* Al₂InSc₃N₆ in Amm2, -1.2% uniaxial strain along [010]: PET-OMAD-S (machine-learned potential) V/N 10.5 Å3/atom
* Pt₈Ir in I4/mmm: r2SCAN meta-GGA V/N 15.2 Å3/atom
* Al₃Ga₄As₇ in C2, C2 order with 48% unlike pairs: GFN1-xTB (tight binding) V/N 23.0 Å3/atom
* GaPdBr₆ in P-1: PET-MAD-S 1.6 (machine-learned potential) (remark: doubtful) V/N 25.9 Å3/atom
* SnAg₂MgSe₄ in I-42m, -1.5% biaxial strain in the (110) plane: vdW-DF2 V/N 30.1 Å3/atom
* HfCs₂Br₅I in I4mm: r2SCAN+rVV10 V/N 36.4 Å3/atom
* NiPO₄ in I4₁/a, at 6 GPa: HSE06 hybrid DFT V/N 10.5 Å3/atom
* Si5Ge3C2 in Cm: r2SCAN meta-GGA V/N 16.5 Å3/atom
* GeSiC2 in R3m, at 4.5 GPa: r2SCAN+rVV10 V/N 11.5 Å3/atom
* NiAl₃S₆ in R-3: r2SCAN meta-GGA V/N 17.2 Å3/atom
* Zn₂Pb₂SeTe₃ in P-4m2: r2SCAN meta-GGA V/N 34.7 Å3/atom
* hcp Cu, +3% biaxial strain in the (0001) plane: HSE06 hybrid DFT V/N 12.5 Å3/atom; vs measured: unstrained Cu (Fm-3m): volume = 11.81 Å³/atom (diffraction)